Simulation summary

Experiment gives SmBiW2O9 (Pnma) a = 32.38, b = 5.664, c = 3.996 Å (293 K, diffraction, on the paper's own axes).
Task: estimate the LAK result for SmBiW2O9 (Pnma).
Answer: lattice constant a 32.541 Å, lattice constant b 5.705 Å and lattice constant c 4.074 Å

Q: What does r2SCAN meta-GGA give for ZrCuRbSe3 (Cmcm)?
A: The formation energy is -1.3 eV per atom.